Compound & Symmetry & System & Method & Remark & Total magnetic moment per atom [μ_B/atom] & expt. \\
\hline
La2CoIrGe2 & P-4m2 & - & HSE & - & 0.21 & - \\
D022 VPt3 & I4/mmm & - & DFT-LDA & - & 0.07 & saturation moment per atom 0.025 μB (4.2 K, high-field magnetization to 150 kOe) \\
rhombohedral SrCrF$_6$ & No. 166 & - & GGA-PBEsol & - & 0.25 & - \\
AuCrS2 & R-3m & - & mBEEF & - & 0.00 & - \\
Sr2Mn2OTe2F2 & I4/mmm & - & r²SCAN & - & 0.00 & - \\
trigonal FePd$_2$Al$_3$ & No. 164 & - & HISS & not the ground state & 0.46 & - \\
ilmenite NiTiO$_3$ & No. 148 & - & rVV10+U+SOC & not the ground state & 0.40 & saturation moment per atom 0.446 μB (in a saturating field, 1.5 K, pulsed-field magnetisation) \\
NaTlFe2S4 & C2 & - & r²SCAN & doubtful: it relaxed to a cell whose proportions differ from the given one's by over 8% & 0.00 & - \\
cubic FeWF$_6$ & No. 225 & - & LDA+U & - & 0.25 & - \\
cubic NiCo$_3$ & No. 221 & on the lattice of MoCo3 & WC & - & 1.43 & - \\
monoclinic EuCu$_2$Sn$_2$ & No. 12 & - & HSE & - & 1.41 & - \\
tetragonal Rb$_2$MnPbS$_4$ & No. 121 & - & TASK & not the ground state & 0.00 & - \\
tetragonal ScMn$_2$Si$_2$ & No. 139 & - & DFT-LDA & - & 0.64 & - \\
YMn2Hg & R3m & - & BEEF-vdW & - & 1.21 & - \\
tetragonal Sc$_4$HfTiIn$_6$ & No. 139 & - & HSE & - & 0.07 & - \\
monoclinic Ba$_2$CuNiO$_4$ & No. 12 & -1% biaxial strain in the (001) plane & TASK & - & 0.13 & - \\